Task: estimate the HSE12s result for CaYS₂ (P4/mmm).
Answer: computed band gap 0.00 eV

Task: estimate the r2SCAN+rVV10 result for Zr substituting for Ta (site 2 of 2) in Ta2WMoO11 (R3m) (1 in 4).
Answer: lattice constant a 5.682 Å, lattice constant c 25.17 Å, mean distance from the doped site to its 6 nearest neighbours 2.066 Å and change in volume per atom 2.345 %

Task: estimate the DFT (PBEsol) result for the point defect N_C (next to 3 Ta and 3 W) in TaWMo₂C₄ (P3m1) (on 1 of 16 sublattice sites).
Answer: substitution energy -1.90 eV

Task: estimate the DFT (PBEsol) result for NiAgCu₂Al₆ (Cm).
Answer: density of states within about 0.4 eV of the Fermi level 0.247 states/eV per atom

Task: estimate the DFT (r2SCAN) result for the (101) facet of anatase titania (I4₁/amd) (3.5 Å thin film).
Answer: ionization potential 8.15 eV
In the lab, it shows an ionisation energy of 8.07 eV ((101) face, photoelectron spectroscopy).

Q: What does BEEF-vdW give for the (100) facet of BaTiRhP₂ (I4̄m2) (7.9 Å thin film)?
A: The density of states within about 0.2 eV of the Fermi level is 0.718 states/eV per atom.

Q: What does MACE-MPA-0 (machine-learned potential) give for SnHgS₂ (P1̄)?
A: The volume is 25.6 Å³ per atom.

Task: estimate the mTASK result for the (100) surface of BaAu2P4 (Fddd) (4.9 Å film).
Answer: ionization potential 3.50 eV

Q: What does DFT (PBEsol) give for the (100) facet of barium holmium tantalate (I4/m) (5.9 Å thin film)?
A: The net moment is 0.40 μB per atom.

Task: estimate the r2SCAN+D3(BJ) result for the neutral point defect v_As in CaCuAs (P6̄m2) (24 atoms per supercell, pure elements as reference).
Answer: defect formation energy 3.98 eV

Q: What does DFT (r2SCAN) give for the point defect P_S in In₂S₂Se (I4₁md) (on 1 of 16 sublattice sites)?
A: The net spin moment of the cell is 1 μB and the largest spin moment on one atom is 0.462 μB.

Task: estimate the DFT (PBEsol) result for BaFeO₃ (Pm3̄m).
Answer: lattice constant a 3.886 Å
In experiments on it, a = 3.97 Å (cubic perovskite, powder).